Calculated properties

When AgCoCu2 [P4/mmm, #123] (at 5 GPa) is calculated with DFT-PBE, the total magnetic moment per atom is 0.40 μ_B/atom.

We ran DFT-PBE on A15 SiV3 (-2% biaxial strain in the (001) plane) and found that its average volume per atom is 12.8 Å³/atom. Experimentally, unstrained SiV3 (Pm-3n) has a volume of 13.03 Å³/atom (diffraction).

When hcp Sc [P63/mmc] (at 1.5 GPa) is calculated with DFT-PBE, the lowest zone-center optical phonon frequency (negative if imaginary) is 131.8 cm-1.

We ran PET-OMat-S (machine-learned potential) on Ni2H [R-3m] (+0.5% uniaxial strain along [0001]) and found that its average volume per atom is 7.8 Å³/atom.

When BaO6SrTi2 [Pmm2, #25] (+2.4% uniaxial strain along [001], other dimensions held) is calculated with DFT-r2SCAN (remark: doubtful), the directionally averaged hole effective mass (harmonic mean) is 1.250 mₑ.

We ran DFT (LDA) on Cd3S2Se [I-4m2, #119] and found that its average volume per atom is 25.1 Å³/atom.

When BiSb3SeTe5 [R3m, #160] (+3% uniaxial strain along [1-100], other dimensions held) is calculated with PBE+D3(BJ), the mean NN distance is 3.021 angstrom, the shortest center-to-vertex distance in the Sb coordination polyhedron is 2.850 angstrom and the maximum distance from Sb to its first-shell neighbors is 3.209 angstrom.

We ran HSE06@PBE on ferroelectric LiNbO3 [R3c, #161] (-3% uniaxial strain along [1-100], other dimensions held) and found that its calculated band gap E_g is 5.52 eV. Experiment gives unstrained LiNbO3 (trigonal, R3c) a band gap of 4.0 eV.

When pyrite-type RuSe2 is calculated with DFT-PBEsol, the cell length a is 5.924 angstrom, the ρ_calc is 8.277 g cm⁻³ and the mean NN distance is 2.463 angstrom. As measured, it has a = 5.933 Å (pyrite) and a density of 8.25 g/cm³ (pyrite).

We ran MACE-MPA-0 (machine-learned potential) on LiNaNb2O6 [R3, #146] (at 3 GPa) and found that its average volume per atom is 11.6 Å³/atom.

We ran DFT (LDA) on beta-GaS and found that its average volume per atom is 20.7 Å³/atom. As measured, GaS (P63/mmc) has a volume of 21.57 Å³/atom (diffraction).

When an isolated sheet of BiSbSeTe2 is calculated with r²SCAN+D3(BJ)-ATM, the calculated minimum vertical band gap is 1.165 eV.

We ran DFT-PBEsol on GeN8Si2Sn3 [Pm, #6] (+3% biaxial strain in the (001) plane) and found that its total energy per atom referenced to zero strain is 15.03 meV/atom and its mean in-plane normal stress in the tension-positive convention is 5.964 GPa.

We ran DFT-r2SCAN on AgAl5Cu4 [C2/m, #12] (+3.6% uniaxial strain along [010], other dimensions held) and found that its electronic density of states near the Fermi level (within about 0.2 eV) is 0.203 states/eV per atom, its total energy per atom referenced to zero strain is 11.90 meV/atom and its applied uniaxial stress (σ > 0 for tension) is 7.233 GPa.

We ran DFT-PBE on Mn2HgTe3 [I-4m2] (spins ferromagnetic) (remark: doubtful: it includes the strain energy of another functional's geometry) and found that its ΔE_f is -0.09 eV per atom.

We ran DFT-PBE on CCrN2W2 [Amm2, #38] (+1% uniaxial strain along [100], other dimensions held) and found that its calculated band gap E_g is 0.00 eV.

We ran DFT-PBEsol on Cl5Cs3Zn [I4/mcm, #140] (+3% uniaxial strain along [110], other dimensions held) (remark: doubtful) and found that its directionally averaged hole effective mass (harmonic mean) is 2.181 mₑ.

We ran DFT-PBEsol on Cl4I2Li3Na3 [P2/m, #10] (+3% biaxial strain in the (100) plane) and found that its directionally averaged hole effective mass (harmonic mean) is 0.602 mₑ, its total energy per atom referenced to zero strain is 4.748 meV/atom and its mean in-plane normal stress in the tension-positive convention is 1.240 GPa.

We ran SevenNet-0 (machine-learned potential) on an isolated sheet of BSb (+1% biaxial strain in its plane) and found that its lowest zone-center optical phonon frequency (negative if imaginary) is 110.0 cm-1.

We ran DFT-r2SCAN on CNbSSc [R3m, #160] and found that its cell length a is 3.347 angstrom, its unit-cell parameter c is 17.80 angstrom, its ρ_calc is 5.250 g cm⁻³, its mean NN distance is 2.334 angstrom, its shortest center-to-vertex distance in the S coordination polyhedron is 2.600 angstrom and its maximum distance from S to its first-shell neighbors is 2.686 angstrom.

When MgZn4O5 [Imm2] (+2.4% uniaxial strain along [010], other dimensions held) is calculated with DFT-PBEsol (remark: doubtful), the directionally averaged hole effective mass (harmonic mean) is 0.560 mₑ.

We ran DFT-PBE on AlBiLa2O6 [P4/mmm, #123] (remark: doubtful: it includes the strain energy of another functional's geometry) and found that its ΔE_f is -2.30 eV per atom.

When O6Pb2SnTi [Pmm2, #25] (at 2 GPa) is calculated with DFT-PBEsol, the cell length a is 3.983 angstrom, the b is 7.905 angstrom, the unit-cell parameter c is 4.109 angstrom, the ρ_calc is 8.690 g cm⁻³, the mean NN distance is 2.042 angstrom and the shortest center-to-vertex distance in the Sn coordination polyhedron is 1.995 angstrom.

We ran DFT-PBE on Ga2STe [R-3m, #166] and found that its ΔE_f is -0.25 eV per atom.